Calculated properties

| formula | space group | theory | bulk modulus [GPa] | measured |
|---|---|---|---|---|
| SnPbPt₂ | P6̄m2 | DFT (PBEsol) | 131 | - |
| LaGe3 | Cmcm | DFT (r2SCAN) | 71 | - |
| Zr₃O₂ | R3̄c | DFT (r2SCAN) | 189 | - |
| NdKTeSe | R3m | r²SCAN+rVV10 | 34 | - |
| Ac₂LaBa₂AsS₄ | I4/mmm | DFT (r2SCAN) | 61 | - |
| NbLuBa₂O₆ | Fm3̄m | DFT (LDA) | 167 | - |
| Th₂SrBaRb₂Cs₂O₈ | C2/m | DFT (r2SCAN) | 65 | - |
| TiPt₂Ba₃O₉ | P6₃/mmc | DFT (r2SCAN) | 143 | - |
| HfTh₂O₆ | Immm | r²SCAN+rVV10 | 221 | - |
| wurtzite beryllium selenide | - | DFT (r2SCAN) | 79 | BeSe (zinc blende (B3), F-43m): bulk modulus = 92.2 GPa (powder, 300 K) |
| Sn₂TlMg₂As₅ | P4̄ | r²SCAN+rVV10 | 53 | - |
| half-Heusler SnPdHf | F4̄3m | DFT (r2SCAN) | 135 | - |
| tetragonal Bi₂Pd | - | r²SCAN+rVV10 | 62 | - |
| copper metagermanate (CuGeO₃) | C2/m | r²SCAN+U+rVV10 | 80 | CuGeO3 (Pmma): bulk modulus = 40 GPa (energy-dispersive synchrotron X-ray diffraction) |
| Ca2GeO4 | Fd-3m | DFT (r2SCAN) | 139 | - |
| SrK₆Si₄O₁₂ | C2/m | DFT (r2SCAN) | 37 | - |